Computed values

Pb₂SeTe (#25)
functional: r2SCAN meta-GGA
calculated max. energy gap near E_F: 0.733 eV
calculated E_gap (HOMO-LUMO): 0.733 eV
measured: PbSe0.5Te0.5 (alloy, Fm-3m): band gap 0.3 eV (300 K, optical gap)

V₂NiF₁₂ (#2), neutral missing vanadium atom, cell size N_atoms = 45
functional: HSE06 hybrid DFT
remark: doubtful
calculated max. energy gap near E_F: 1.625 eV

HgZn7S7Te (Pm), Ag substituting for Zn (site 7 of 7), 1 in 14
functional: HSE06 hybrid DFT
remark: doubtful
calculated max. energy gap near E_F: 0.772 eV
total spin magnetic moment of the cell: 0.000 μ_B
maximum site-projected spin moment: 0.000 μ_B

In₅As₃S₃ (#6)
functional: TPSSh
calculated max. energy gap near E_F: 0.934 eV
calculated E_gap (HOMO-LUMO): 0.934 eV

ScSb₃Se₄Te₂, substitutional Cd impurity at the Sb site (site 3 of 3) in a sheet, 1 in every 6 substituted
functional: LAK
calculated max. energy gap near E_F: 1.378 eV
calculated E_gap (HOMO-LUMO): 0.000 eV

Ga₃In₄P₇ (#8), neutral missing Ga atom (site 2 of 3), cell size N_atoms = 42
functional: DFT (PBEsol)
calculated max. energy gap near E_F: 0.311 eV
calculated E_gap (HOMO-LUMO): 0.000 eV

orthorhombic perovskite ScYO₃, substitutional Te impurity at the Sc site, 1 in every 8 substituted
functional: HSE06 hybrid DFT
remark: doubtful: the cell may not be fully relaxed
calculated max. energy gap near E_F: 1.622 eV
calculated E_gap (HOMO-LUMO): 1.259 eV
maximum site-projected spin moment: 0.212 μ_B
measured: ScYO3 (phase not stated): band gap 5.8 eV (film, co-sputtered on Ge)

HMnCl₃ (#2)
functional: HSE06 hybrid DFT
remark: not the ground state
calculated max. energy gap near E_F: 4.543 eV
calculated E_gap (HOMO-LUMO): 4.543 eV
maximum site-projected spin moment: 4.581 μ_B